formula & space group & case & method & remark & formation energy from the elements [eV atom⁻¹] & lab value \\
\hline
Ba2SrAl2SnS9 & P-3m1 & - & N12 & - & -0.99 & - \\
RbCdInCl6 & P312 & - & DFT (PBEsol) & - & -1.37 & - \\
Cu2GeAs2 & I-42d & - & DFT (r2SCAN) & - & 0.09 & - \\
PdAu5 & C2/m & - & PET-OMat-S (machine-learned potential) & - & -0.06 & - \\
Ag2CuIn2 & C2/m & - & PET-OMat-S (machine-learned potential) & - & 0.04 & - \\
InY2Al4N7 & R3m & - & DFT (r2SCAN) & - & -1.25 & - \\
Mg2Ge2BiSb3 & C2 & - & DFT (PBEsol) & - & 0.00 & - \\
Ta5W2 & C2/m & - & hybrid DFT (HSE06) & - & -0.08 & - \\
TaMoCo3Ni3 & Amm2 & - & r2SCAN+rVV10 & doubtful: it includes the strain energy of another functional's geometry & -0.08 & - \\
Ti2ZrMoS8 & P2/m & - & rVV10 & - & -1.28 & - \\
ZnN6 & C2 & - & AM05 & doubtful: it includes the strain energy of another functional's geometry & 0.37 & ZnN6 (phase not stated): formation enthalpy 52 kcal/mol (298.15 K) \\
Ru3Ni7 & C2/m & - & hybrid DFT (HSE06) & doubtful: it includes the strain energy of another functional's geometry & 0.03 & - \\
Cd5HgS4Se2 & P3m1 & - & hybrid DFT (HSE06) & - & -0.66 & - \\
In4AsP3S8Se8 & C2 & - & hybrid DFT (HSE06) & doubtful: it includes the strain energy of another functional's geometry & -0.36 & - \\
TiSn2S5Se & Cm & - & TM & doubtful: it includes the strain energy of another functional's geometry & -0.77 & - \\
Pb2SnZnS4 & P4/mmm & - & SOGGA & - & -0.41 & - \\
Mg5SSe4 & Immm & - & DFT (r2SCAN) & - & -1.50 & - \\
Sn2BiInSe2S3 & Cm & - & DFT (PBEsol) & - & -0.42 & - \\
SrVF6 & R-3m & - & hybrid DFT (HSE06) & - & -3.50 & - \\
IrAg2Cu2Al5 & Cm & - & DFT (PBEsol) & - & -0.29 & - \\
Ag12In3Sn & Im-3m & - & DFT (r2SCAN) & - & -0.02 & - \\
TaWAl6 & C2/m & - & revTPSS & doubtful: it includes the strain energy of another functional's geometry & -0.22 & - \\
Li2SiWO6 & R-3 & R-3 site ordering, fraction of unlike pairs = 100% & vdW-DF-C09 & doubtful: it includes the strain energy of another functional's geometry & -2.51 & - \\
Cu2GeSe3 & Cm & - & DFT (PBEsol) & - & -0.17 & Cu2GeSe3 (Cc): formation enthalpy -173.9 kJ/mol (powder, 298 K, EMF with a solid Cu+ electrolyte) \\
Ta5W3N6 & C2/m & - & PET-OMat-S (machine-learned potential) & - & -0.64 & - \\
Mo2Ni3Au3 & Pmmn & - & SOGGA11 & doubtful: it includes the strain energy of another functional's geometry & 0.18 & - \\
CoCuP & F-43m & - & DFT (r2SCAN) & - & -0.17 & - \\
Zr3RuZn2 & I4/mmm & I4/mmm site ordering, fraction of unlike pairs = 56% & r2SCAN+SOC & doubtful: it includes the strain energy of another functional's geometry & -0.41 & - \\
C6H8FNS2 & P4_1 & - & r2SCAN+D3(BJ)-ATM & - & -0.15 & - \\
V4Fe5Ga & P4/mmm & - & PET-OMat-S (machine-learned potential) & - & -0.17 & - \\
TaNb4N5 & R-3m & - & DFT (PBEsol) & - & -1.19 & - \\
InB3N2As2 & Pmm2 & - & RPA@r2SCAN & - & 0.35 & - \\